Calculated properties

rutile magnesium fluoride by PET-OMat-S (machine-learned potential) => volume 11.4 Å³/atom; vs measured: volume 10.88 Å³/atom (diffraction)
Cl₉K₃Sb₂ [P321], +1.5% biaxial strain in the (0001) plane by DFT (PBEsol) => volume 32.6 Å³/atom
wurtzite beryllium oxide [P6₃mc], +1.6% uniaxial strain along [0001] by PBEsol+D3(BJ) => volume 6.9 Å³/atom; vs measured: unstrained BeO (P63mc): volume 6.90 Å³/atom (diffraction)
ordered GaP₀.₂₅As₀.₇₅ [P3m1], at 4.5 GPa by PW91 => volume 21.9 Å³/atom
cubic perovskite lead metastannate by DFT (PBEsol) => volume 13.5 Å³/atom; vs measured: PbSnO3 (Fd-3m): volume 15.39 Å³/atom (diffraction)
Li2TaNbO6 [R3], at 4 GPa by MACE-MPA-0+D3(BJ) (machine-learned potential) => volume 10.3 Å³/atom
lithium zinc niobate [P4₁22], +0.8% uniaxial strain along [001] by PET-OMAD-S (machine-learned potential) => volume 11.0 Å³/atom; vs measured: unstrained LiZnNbO4 (P4122): volume 11.07 Å³/atom (293 K, diffraction)
In6P4SbAs [Pm] by GFN1-xTB (tight binding) => volume 27.9 Å³/atom